## Cd₃Te₈Zn₅ in R3m, no. 160, neutral V(Te) (site 1 of 8), calculated in a cell of 48 atoms
HSE results
average outward breathing displacement of the defect's nearest neighbours: -0.014 Å
maximum displacement of a host atom from its unrelaxed position: 1.065 Å

## ZrAuIn in F-43m, (110) surface, 20.4 Å film
optB88-vdW results
remark: doubtful: it includes the strain energy of another functional's geometry
surface formation energy: 1.8 J/m2

## PtSmSn in P6̄2m, no. 189, neutral V(Pt) (next to 3 Sm and 6 Sn), calculated in a cell of 27 atoms
GGA-PBEsol results
average outward breathing displacement of the defect's nearest neighbours: -0.054 Å
maximum displacement of a host atom from its unrelaxed position: 0.099 Å

## CGePb in P3̄m1, no. 164
GGA-PBEsol results
density of states within about 0.2 eV of the Fermi energy: 0.165 states/eV per atom

## Al₂Ba₃GeSi in Imm2, no. 44, (0 1 0) face, 12.5 Å thick layer
LDA results
work function: 2.1 eV

## As₄Hf₃Ti in P3m1, no. 156, (112̄0) face, 9.3 Å thick layer
GGA-PBEsol results
theoretical band gap: 0.0 eV

## GdCu4In in F-43m, neutral In vacancy, 24-atom cell
HSE results
remark: doubtful: the k-mesh, or the interpolation on it, may be too coarse
total spin magnetic moment of the cell: 29.25 Bohr magnetons

## Al₂BaSi₂ in I4/mmm, no. 139, (1 0 1) face, 12.0 Å thick layer
LDA results
remark: doubtful: it includes the strain energy of another functional's geometry
surface formation energy: 1.0 J/m2

## RhY₂Zn₆ in P3̄m1, no. 164, (112̄0) face, 8.4 Å thick layer
LDA results
remark: doubtful: it includes the strain energy of another functional's geometry
surface formation energy: 1.8 J/m2

## In₇Te₁₀ in R32, no. 155, Mo(Te) (site 3 of 5), 1/20 substitution
LDA results
total spin magnetic moment of the cell: 4 Bohr magnetons
maximum local spin moment: 2.824 Bohr magnetons

## SrSnO3 in Imma, Ir substituting for Sr, 1 in 8
GGA-PBEsol results
remark: doubtful
theoretical widest DOS gap near the Fermi level EF: 0.532 eV
lab value: undoped SrSnO3 (Pnma): band gap 4.1 eV

## Ag₃Al in C2/c, no. 15, (0 0 1) face, 9.4 Å thick layer
EAM (force field) results
surface formation energy: 0.9 J/m2